{"compound": "CaC2-type barium peroxide", "method": "r²SCAN", "electron effective mass [m₀]": 0.57}
{"compound": "hafnium trisulfide", "space_group": "P2₁/m, No. 11", "system": "+1.5% isotropic strain within the (001) plane", "method": "r2SCAN+rVV10", "remark": "doubtful", "directional harmonic mean hole mass ⟨1/mh*⟩⁻¹ [m₀]": 0.884}
{"compound": "Al₈CuAg₆Pt", "space_group": "Pmmm, No. 47", "system": "in the unit cell of PtNi₆CuAl₈", "method": "GGA-PBE", "N(E) within ~0.4 eV of EF [states/eV per atom]": 0.169}
{"compound": "Li₆BSi₂", "space_group": "P6̄2m, No. 189", "method": "PET-OMat-S (machine-learned potential)", "E_form [eV/atom]": 0.0}
{"compound": "TaW2N3", "space_group": "P-3m1", "system": "at 9 GPa", "method": "GGA-PBE", "N(E) within ~0.2 eV of EF [states/eV per atom]": 0.486}
{"compound": "PtSSe", "system": "2D slab", "method": "GGA-PBEsol", "remark": "doubtful", "EA [eV]": 4.8}
{"compound": "vanadium diselenide", "system": "2D slab", "method": "GGA-PBE", "remark": "without LO-TO splitting", "highest optical phonon frequency at Γ [cm^-1]": 352}
{"compound": "quartz (silicon dioxide)", "space_group": "P3₁21, No. 152", "method": "GGA-PBEsol", "cell volume per atom [Å³ per atom]": 13, "measured": "volume 12.56 Å³/atom (diffraction)"}
{"compound": "HfGeSi₂Se₈", "space_group": "P3m1, No. 156", "method": "r²SCAN", "remark": "doubtful: the result may have an error that comes from the set-up or the analysis", "mean distance between the Se site and its first-shell neighbors [Å]": 2.332}
{"compound": "c-boron nitride", "system": "pressure: 1.5 GPa", "method": "HSE06@PBE", "calculated band gap [eV]": 5.9, "measured": "BN (zincblende, F-43m) at ambient pressure: band gap 6.2 eV (298 K)"}
{"compound": "PtTi₃Ge₄", "space_group": "Pm, No. 6", "method": "PET-OMAD-S (machine-learned potential)", "remark": "without LO-TO splitting", "highest optical phonon frequency at Γ [cm^-1]": 309}
{"compound": "ordered PbS₀.₅Se₀.₅", "space_group": "R3̄m, No. 166", "method": "r²SCAN", "C33 [GPa]": 82.76, "C44 [GPa]": 47.74, "Poisson's ratio from the Hill-averaged bulk and shear moduli": 0.264, "vL (polycrystal) [km/s]": 3.553, "transverse acoustic velocity vT in polycrystalline form [km/s]": 2.011, "Debye temperature from elastic constants [K]": 219.8}
{"compound": "ordered CdS₀.₇₅Se₀.₂₅", "space_group": "P3m1, No. 156", "method": "GGA-PBEsol", "remark": "without LO-TO splitting", "highest optical phonon frequency at Γ [cm^-1]": 291}
{"compound": "Al₂Ta₅C₃", "space_group": "R3̄m, No. 166", "system": "pressure: 16 GPa", "method": "GGA-PBE", "N(E) within ~0.2 eV of EF [states/eV per atom]": 0.166}
{"compound": "Hg2SeTe", "space_group": "R3m", "system": "at 1.5 GPa", "method": "SCAN", "calculated band gap [eV]": 0.0}
{"compound": "gallium(III) arsenide", "method": "HSE06+D3(BJ)", "calculated band gap [eV]": 1.0, "measured": "band gap 1.4 eV (cubic, 298 K)"}